Calculated properties

vanadomalayaite (VCaSiO₅) by HSE06 → V/N 11 Å3/atom
MnGa7Mo8O32 [Fmm2] by HSE06 → V/N 11 Å3/atom
MnAl2 [I4/mmm] by r2SCAN → V/N 14 Å3/atom
ZnMoO4 [C2/m] by r2SCAN+U+rVV10 → V/N 13 Å3/atom [experiment: ZnMoO4 (P-1): volume 14.27 Å³/atom (diffraction)]
triclinic Nb₈Co₈NiSr₁₅O₄₈ [P1] by r2SCAN+U → V/N 12 Å3/atom
chalcopyrite GaCuTe₂ [I4̄2d] by HSE06+D3 → V/N 26 Å3/atom
hexagonal CrN₂ [P6₃/mmc] by r2SCAN → V/N 8 Å3/atom
Sc2WC2 [C2/c] by PBEsol → V/N 14 Å3/atom
cubic Ni₃SiH [Pm3̄m] by r2SCAN → V/N 9 Å3/atom
SnSb2Te4 [R-3m] by vdW-DF3-opt2 → V/N 32 Å3/atom [experiment: volume 31.94 Å³/atom (diffraction)]
Cu2CdSiTe3S [Cm] by r2SCAN+rVV10 → V/N 25 Å3/atom
orthorhombic AgSbSe [Pnma] by r2SCAN → V/N 30 Å3/atom
triclinic BiAgP₂S₆ [P1̄] by r2SCAN+rVV10 → V/N 22 Å3/atom [experiment: volume 21.67 Å³/atom (293 K, diffraction)]
rhombohedral Ga₃ScS₆ [R3̄] by r2SCAN → V/N 19 Å3/atom
orthorhombic Hg₇CuRb₁₆F₃₂ [Pmmm] by r2SCAN0 → V/N 20 Å3/atom
ZnInGeAs3 [Cm] by r2SCAN → V/N 25 Å3/atom